DFT results

Crystal, Symmetry, Theory, Remark, Volume [A^3/atom], experiment
lanthanum rhodium germanide (LaRhGe), I41md, PBEsol, -, 22.0, -
strontium cobalt nitride (SrCo2N2), I4/mcm, r2SCAN+rVV10, -, 14.7, -
VPdAu, I4mm, PBEsol, -, 14.7, -
magnesium copper titanium sulfide (MgCu2TiS4), I-4, PBEsol, -, 19.2, -
Ca3Au9Sn2, C2/m, PET-MAD-S 1.6 (machine-learned potential), doubtful: it relaxed to a cell whose proportions differ from the given one's by over 8%, 21.9, -
Os1 S1 Sb1, P21/c, PBEsol, -, 18.4, -
Sn3PbSSe2Te, I4/mmm, PET-MAD-S 1.6 (machine-learned potential), -, 28.7, -
Ru5Rh intermetallic, P-6m2, PET-MAD-S 1.6 (machine-learned potential), -, 13.5, -
Ir4SnPb3 intermetallic, Imm2, BEEF-vdW, -, 21.7, -
erbium oxyselenide, P-3m1, PET-OMat-S (machine-learned potential), -, 17.0, volume 16.79 Å³/atom (diffraction)
Pt2Sn intermetallic, I4/mmm, PBEsol, -, 19.0, -
Li4Al2GaBSe8, C2, HSE06, -, 21.8, -